Simulation summary

monoclinic C7H4F2Se (space group P21/m); HSE06+D3; lattice constant a 4.128 Å; lattice constant b 12.85 Å; lattice constant c 7.385 Å; density 1.741 g/cm³; mean distance to the nearest neighbour 1.234 Å; β of the conventional cell 93.37 °
cubic SrVO3 (space group Pm-3m), +1.5% uniaxial deformation along [110]; GGA-PBEsol; density of states within about 0.2 eV of the Fermi level 0.321 states/eV per atom; spin polarisation near the Fermi level 10.53 %; energy relative to the unstrained cell 2.151 meV/atom; uniaxial stress, positive in tension 4.309 GPa
CH4As2O (space group P-421m), at 3 GPa; PBEsol+D3(BJ); electron effective mass 0.78 m_e
orthorhombic ZrSi2 (space group Cmcm), external pressure of 15 GPa; SevenNet-l3i5 (machine-learned potential); volume 15.2 Å³/atom [measured: ZrSi2 (Cmcm) at ambient pressure: volume = 16.79 Å³/atom (diffraction)]